Computed values

Task: estimate the PBEsol result for BaSrTl<sub>2</sub>I<sub>6</sub> (R3, rhombohedral).
Answer: bulk elastic modulus 15 GPa

In the lab, GaSb (F-43m) shows a shear modulus of 34 GPa (polycrystal, 298 K). In the lab, GaSb (zincblende, F-43m) shows a Young's modulus of 88 GPa (isotropic polycrystal average).
Q: What does r2SCAN give for wurtzite GaSb (P6<sub>3</sub>mc, hexagonal)?
A: The polycrystalline shear modulus in the Voigt-Reuss-Hill approximation is 33.14 GPa, the Hill-averaged Young's modulus is 82.49 GPa, the stiffness matrix element C11 is 101.0 GPa, the stiffness matrix element C12 is 36.98 GPa and the stiffness matrix element C13 is 21.28 GPa.

Q: What does PBEsol give for KTl<sub>2</sub>TaSe<sub>4</sub> (I-42m, tetragonal) (on the lattice of RbTl2TaSe4)?
A: The electron effective mass m* is 0.99 m0.

Experiment gives unstrained AgGaS2 (I-42d) a band gap of 2.7 eV (77 K, photoluminescence excitation).
Q: What does HSEsol give for chalcopyrite AgGaS<sub>2</sub> (+1% uniaxial strain along [100])?
A: The calculated energy band gap is 2.13 eV.